Calculated properties

RbLaSe2 [R-3m] by sX-LDA => calculated smallest direct gap 2.873 eV, hole mass (harmonic mean over directions) 0.564 m_e
Ba2HgAs2 [Cmc21], -2.4% (001) biaxial strain, out-of-plane dimension fixed by evGW@r²SCAN => calculated smallest direct gap 0.533 eV
Li2SnGeSe4 [Cm], lattice parameters set to Li2SnGeS4 values by HSE06 => calculated smallest direct gap 1.663 eV, hole mass (harmonic mean over directions) 0.267 m_e
NaSrZrBiO6 [F-43m] by GLLB-SC => calculated smallest direct gap 3.690 eV
MoO3 [Cmcm], (100) plane strained biaxially by -0.8% by r²SCAN+rVV10 => calculated smallest direct gap 1.204 eV; vs lab value: MoO3 (orthorhombic alpha-MoO3, Pnma): smallest direct gap = 3.2 eV (nanostructure, diffuse reflectance spectroscopy)
C18H12N2Se2 [C2] by LDA => calculated smallest direct gap 2.727 eV
Na2Se5 [C2/m] by HSE06 => calculated smallest direct gap 1.610 eV, median energy of the optical transitions 3.555 eV
SnCl2F [I4/mmm], at 4 GPa by HSE06 => calculated smallest direct gap 2.770 eV
Sn5GeN8 [R-3m] by HSE06 => calculated smallest direct gap 1.475 eV
PdSnF6 [R-3m], on the lattice of PdPbF6 by vdW-DF-C09 => calculated smallest direct gap 1.112 eV
C6H8P2O4 [P21/c] by M06-SX => calculated smallest direct gap 4.030 eV
Tl3Ga3Se4Te2, free-standing 2D crystal by PBE0@PBE => calculated smallest direct gap 1.751 eV
C6Al2Cl10N2S4 [P-1] by HSE06+D3(BJ) => calculated smallest direct gap 1.418 eV, hole mass (harmonic mean over directions) 3.334 m_e
Hg3Pb2S2Te3 [Cm], lattice parameters set to Cd2Hg3S2Te3 values by WC => calculated smallest direct gap 0.405 eV
fluorite-type SnO2 by HSE06+D3(BJ) => calculated smallest direct gap 3.201 eV; vs lab value: SnO2 (P42/mnm): band gap = 3.5 eV (n-type electrode)
Al4As3Sb [R3m], -1% axial strain in the [0001] direction by r²SCAN => calculated smallest direct gap 1.226 eV